DFT results

r²SCAN0 predicts that cubic KTO has a calculated smallest direct gap of 5.248 eV. When KTaO3 (Pm-3m) is measured, the smallest direct gap is 4.15 eV (295 K, spectroscopic ellipsometry).
DFT-r2SCAN predicts that hexagonal SrLiAs (No. 194) has a formation energy of -1.22 eV per atom.
PBEsol+D3 gives monoclinic Na₂HOBr (No. 11) a calculated band gap of 3.56 eV.
DFT-HSE06 predicts that rhombohedral CdGaSbS (No. 160) (-2.4% biaxial strain in the (11-20) plane) has a calculated band gap of 0.89 eV.
DFT-PBEsol predicts that orthorhombic ordered Sn₀.₃₇₅Si₀.₁₂₅Ge₀.₅ (No. 38) (+1% biaxial strain in the (100) plane) (remark: without LO-TO splitting) has a highest zone-center phonon of 329 cm⁻¹.
DFT-r2SCAN predicts that monoclinic lanthanum hafnium oxide (La₂Hf₂O₇) (No. 12) has a calculated band gap of 4.58 eV. Measurements on La2Hf2O7 (amorphous) find an optical gap of 5.43 eV (film, indirect, annealed at 850 C, transmittance Tauc plot).
DFT-HSE06 predicts that trigonal RbAgPbF₆ (No. 149) has a volume of 21.2 Å³ per atom.
DFT (LDA) predicts that InGaAl2N3As (Pm) has a formation energy of -0.57 eV per atom.
PET-MAD-S 1.6 (machine-learned potential) gives monoclinic CsRb₂InBr₄ (No. 10) (+3.6% uniaxial strain along [010]) a volume of 42.4 Å³ per atom.
HSE03 predicts that cubic Sc₆SiGeC₂ (No. 225) has a density of states within about 0.2 eV of the Fermi level of 0.411 states/eV per atom.
DFT-HSE06 predicts that tetragonal InGa₄P₃As₂ (No. 119) has an elastic constant C13 of 54.98 GPa, an elastic constant C33 of 123.8 GPa, an elastic constant C44 of 58.10 GPa, a Poisson's ratio (Hill average) of 0.247, a Vickers hardness (empirical estimate) of 7.114 GPa and a longitudinal speed of sound in a polycrystal of 5.447 km/s.
GFN1-xTB (tight binding) predicts that wurtzite aluminum arsenide has a volume of 21.7 Å³ per atom. In experiments on AlAs (F-43m), the volume is 22.67 Å³/atom (diffraction).
DFT (LDA) gives rhombohedral Zr₂Cu₃Si (No. 166) (remark: doubtful: a missing or small moment may come from starting with too little spin, or none) a magnetic moment of 0.00 μB per atom.
DFT-PBEsol gives rhombohedral BFO (-3% biaxial strain in the (0001) plane) a lowest optical phonon at the zone centre (negative if imaginary) of 98.64 cm⁻¹.
HLE16 predicts that Pb3CdSeTe3 (Amm2) has a mean electronic relative permittivity of 11.34 and a long-wavelength refractive index (mean over directions) of 3.367.
DFT-HSE06 predicts that orthorhombic NiSi₂P₃ (No. 44) has a density of states within about 0.2 eV of the Fermi level of 0.136 states/eV per atom.
DFT-PBEsol gives InNiVBr6 (P312) (remark: not the ground state) a lowest optical phonon at the zone centre (negative if imaginary) of 44.56 cm⁻¹.
DFT-HSE06 gives monoclinic SrCa₅O₆ (No. 12) a calculated band gap of 5.19 eV.
MACE-MPA-0 (machine-learned potential) gives monoclinic ordered ZnTe₀.₇₅Se₀.₂₅ (No. 8) a formation energy of -0.43 eV per atom.
HSE03 predicts that cubic Hf₄N (No. 221) (-1.5% uniaxial strain along [001]) has a density of states within about 0.2 eV of the Fermi level of 0.819 states/eV per atom, an energy relative to the unstrained cell of 2.354 meV/atom and a uniaxial stress, positive in tension of -2.793 GPa.
DFT-r2SCAN predicts that orthorhombic MnCo₂Sn₃ (No. 65) (+2% biaxial strain in the (100) plane, other dimensions held) has a mean distance to the nearest neighbour of 2.662 Å, a shortest distance from Sn to its first shell of neighbours of 2.644 Å and a longest distance from Sn to its first shell of neighbours of 3.203 Å.
DFT-PBEsol gives orthorhombic ZrTiGe₂O₈ (No. 71) a highest zone-centre vibration of the computed cell of 805.4 cm⁻¹.
PBEsol+DMFT gives orthorhombic Ru₂ZnAl₃ (No. 65) a calculated band gap of 0.00 eV.
HISS predicts that rhombohedral CdGeIn₄O₈ (No. 160) has a calculated band gap of 1.36 eV.
DFT-PBEsol predicts that tetragonal Hf₃NbC₂N₂ (No. 99) has a lowest optical phonon at the zone centre (negative if imaginary) of 104.1 cm⁻¹.
r²SCAN+SOC gives tetragonal Mo₃HfCN₃ (No. 99) (on the lattice of Ti3HfCN3) a density of states within about 0.2 eV of the Fermi level of 0.540 states/eV per atom.
DFT-PBEsol predicts that tetragonal RbKCdS₂ (No. 119) has a formation energy of -0.72 eV per atom.
TM predicts that W2GeSi3 (P4/nmm) has a volume of 13.7 Å³ per atom.
optB88-vdW gives monoclinic MoW₅Ru₂C₂N₂ (No. 5) (remark: doubtful: it includes the strain energy of another functional's geometry) an energy of mixing from Mo3RuCN and W3RuCN in the Imm2 structure of 3.556 meV/atom.
DFT-HSE06 predicts that trigonal LiSrRhF₆ (No. 149) (remark: doubtful) has an electron effective mass of 5.69 electron masses.
CAM-B3LYP gives trigonal PbRuTeO₆ (No. 149) (at 10 GPa) a calculated band gap of 4.83 eV.
mTASK gives trigonal Au₃Ga₃S₃Te₂Se (No. 157) a density of states within about 0.4 eV of the Fermi level of 0.298 states/eV per atom.